DFT results

NiCN2 (R-3m) / r²SCAN+rVV10 / mean atomic volume: 10 Å3/atom [experimental value: NiCN2 (P63/mmc): volume 9.98 Å³/atom (293 K, diffraction)]
Sn2OF2 (C2/m) / r²SCAN+rVV10 / ρ: 5.37 g/cm3 / energy relative to competing phases: 15 meV per atom / E_coh: 4.35 eV/atom [experimental value: density 5.11 g/cm³ (single crystal, measured density)]